Ga3In3Sc2N8 (space group Cm), neutral vacant nitrogen site (site 6 of 8), 32-atom simulation cell
functional: r2SCAN+D3(BJ)
calculated widest gap near the Fermi level: 1.895 eV
calculated gap between filled and empty levels: 0.000 eV

karrooite (magnesium dititanate), substitutional tantalum on the magnesium site, sublattice concentration 1/6
functional: hybrid DFT (HSE06)
calculated widest gap near the Fermi level: 3.666 eV
calculated gap between filled and empty levels: 0.100 eV
largest spin moment on one atom: 0.673 μB
experiment: undoped MgTi2O5 (Cmcm): band gap = 3.6 eV (298 K)

SiC2N4 (space group Pn-3m), substitutional rhodium on the silicon site, sublattice concentration 1/8
functional: PBEsol+SOC
calculated widest gap near the Fermi level: 2.973 eV
calculated gap between filled and empty levels: 0.000 eV

Mg5P8 (space group C2/m), neutral vacant phosphorus site (site 3 of 3), 26-atom simulation cell
functional: DFT (PBEsol)
calculated widest gap near the Fermi level: 0.706 eV
calculated gap between filled and empty levels: 0.000 eV

CrBaP2O7 (space group P-1)
functional: r2SCAN+rVV10
calculated widest gap near the Fermi level: 1.980 eV
calculated gap between filled and empty levels: 1.980 eV

HgSnCs2Br6 (space group Fm-3m), neutral vacant tin site, 40-atom simulation cell
functional: r2SCAN+D3(BJ)
remark: doubtful: the moment doesn't fit the electron count, so bands are partly filled on this k-mesh
calculated widest gap near the Fermi level: 0.656 eV
calculated gap between filled and empty levels: 0.000 eV

KHO (space group P21/c), neutral copper interstitial, 24-atom simulation cell
functional: WC
calculated widest gap near the Fermi level: 1.030 eV
calculated gap between filled and empty levels: 0.000 eV

Y2O2BrI (space group P4mm), substitutional tellurium on the bromine site, sublattice concentration 1/4
functional: evGW@r2SCAN
calculated widest gap near the Fermi level: 2.787 eV
calculated gap between filled and empty levels: 1.833 eV

AlIn2PAs2 (space group P3m1)
functional: MS-B86bl
calculated widest gap near the Fermi level: 0.694 eV
calculated gap between filled and empty levels: 0.694 eV

BeH2 (beryllium hydride) (space group I-42d)
functional: DFT (PBEsol)
calculated widest gap near the Fermi level: 3.894 eV
calculated gap between filled and empty levels: 3.894 eV

Cr2AgScO8 (space group I-4m2)
functional: RS-DDH
calculated widest gap near the Fermi level: 1.990 eV
calculated gap between filled and empty levels: 1.990 eV

wurtzite cadmium selenide, substitutional germanium on the cadmium site, sublattice concentration 1/18
functional: r2SCAN+rVV10
calculated widest gap near the Fermi level: 0.691 eV
calculated gap between filled and empty levels: 0.691 eV
experiment: undoped CdSe (P63mc): band gap = 1.7 eV (300 K)

Cd4HgTe5 (space group I-4m2), neutral Hg-on-Cd antisite (site 1 of 2), 30-atom cell
functional: DFT (PBEsol)
calculated widest gap near the Fermi level: 0.228 eV
calculated gap between filled and empty levels: 0.228 eV
experiment: undoped Cd4HgTe5 (alloy, F-43m): band gap = 1.05 eV (300 K, optical transmission)

MoMg3N4 (space group Pmn21), substitutional gallium on the magnesium site (site 1 of 2), sublattice concentration 1/12
functional: hybrid DFT (HSE06)
calculated widest gap near the Fermi level: 3.504 eV
calculated gap between filled and empty levels: 0.077 eV
net spin moment of the cell: 1 μB
largest spin moment on one atom: 0.305 μB

MnSbS2Cl (space group Pnma), Te substituting for S (5-fold site), 1 in 16
functional: DFT-LDA
remark: not the ground state
calculated widest gap near the Fermi level: 0.617 eV
calculated gap between filled and empty levels: 0.617 eV

GeS2 (space group P42/nmc), Sc substituting for Ge, 1 in 8
functional: HSE06+D3(BJ)
calculated widest gap near the Fermi level: 1.786 eV
calculated gap between filled and empty levels: 0.000 eV
experiment: undoped GeS2 (amorphous): optical gap = 3.2 eV (298 K, approximate)

AgCd2GaTe4 (space group I-42m), Al substituting for Ga, 1 in 4
functional: DD-r2SCANH
calculated widest gap near the Fermi level: 1.612 eV
calculated gap between filled and empty levels: 1.612 eV

CuBa2O2F (space group R-3m)
functional: hybrid DFT (HSE06)
calculated widest gap near the Fermi level: 3.978 eV
calculated gap between filled and empty levels: 3.978 eV

AuGaSe2 (space group P42/m), As substituting for Se, 1 in 16
functional: hybrid DFT (HSE06)
calculated widest gap near the Fermi level: 1.576 eV
calculated gap between filled and empty levels: 1.440 eV
net spin moment of the cell: 1 μB
largest spin moment on one atom: 0.353 μB

MgK2Cl2I2 (space group I4/mmm), substitutional tellurium on the chlorine site, sublattice concentration 1/10
functional: RS-DDH
remark: doubtful
calculated widest gap near the Fermi level: 2.882 eV

Al2Ga3As5 (space group I-4m2)
functional: DFT (r2SCAN)
calculated widest gap near the Fermi level: 1.459 eV
calculated gap between filled and empty levels: 1.459 eV
experiment: Al0.40Ga0.60As (alloy, F-43m): band gap = 1.92 eV (film, 296 K, band-edge photoluminescence peak energy, composition by AES)

Ag3PSe4 (space group Pmn21), substitutional gold on the silver site (site 1 of 2), 16.7% Au doping
functional: LAK
calculated widest gap near the Fermi level: 0.923 eV
calculated gap between filled and empty levels: 0.923 eV

Al2Ga4AsSb5 (space group P1), neutral antimony antisite on the aluminum site (site 2 of 2), 36-atom simulation cell
functional: hybrid DFT (HSE06)
calculated widest gap near the Fermi level: 0.397 eV
calculated gap between filled and empty levels: 0.371 eV

AuLaS2 (space group Pbcm), substitutional yttrium on the lanthanum site, sublattice concentration 1/8
functional: DD-r2SCANH+SOC
calculated widest gap near the Fermi level: 2.150 eV
calculated gap between filled and empty levels: 2.150 eV

K2PdSe2 (space group Immm)
functional: hybrid DFT (HSE06)
calculated widest gap near the Fermi level: 1.681 eV
calculated gap between filled and empty levels: 1.681 eV

ilmenite-type magnesium titanate, substitutional indium on the magnesium site, sublattice concentration 1/8
functional: hybrid DFT (HSE06)
calculated widest gap near the Fermi level: 4.958 eV
calculated gap between filled and empty levels: 0.000 eV
experiment: undoped MgTiO3 (R-3): band gap = 3.7 eV (298 K)

ZrGeO4 (space group C2/c)
functional: revM11
calculated widest gap near the Fermi level: 11.75 eV
calculated gap between filled and empty levels: 11.75 eV

Ga4Se3S (space group P-6m2), neutral gallium antisite on the selenium site (site 3 of 3), 48-atom simulation cell
functional: HSE06+D3(BJ)
remark: doubtful: a missing or small moment may come from starting with too little spin, or none
calculated widest gap near the Fermi level: 1.044 eV
net spin moment of the cell: 0.000 μB
largest spin moment on one atom: 0.000 μB

LiF2H (space group P63/mmc), neutral native hydrogen interstitial, 32-atom simulation cell
functional: hybrid DFT (HSE06)
calculated widest gap near the Fermi level: 5.148 eV
calculated gap between filled and empty levels: 5.148 eV
net spin moment of the cell: 1 μB
largest spin moment on one atom: 0.398 μB

Zn3CdMg2S6 (space group Cm), substitutional bromine on the sulfur site (next to 2 Cd and 2 Zn), sublattice concentration 1/12
functional: DD-RSH-CAM
remark: doubtful: a hybrid seldom loses a moment, so this one has probably kept a false state from its start
calculated widest gap near the Fermi level: 3.054 eV
calculated gap between filled and empty levels: 0.000 eV
net spin moment of the cell: 0.000 μB
largest spin moment on one atom: 0.000 μB

Al2Ga3InP6 (space group C222), neutral aluminum antisite on the gallium site (site 1 of 2), 24-atom simulation cell
functional: SOGGA
calculated widest gap near the Fermi level: 1.411 eV
calculated gap between filled and empty levels: 1.411 eV

VCuMgO4 (space group Cmcm), substitutional niobium on the vanadium site, sublattice concentration 1/6
functional: r2SCAN-L
calculated widest gap near the Fermi level: 1.385 eV
calculated gap between filled and empty levels: 1.385 eV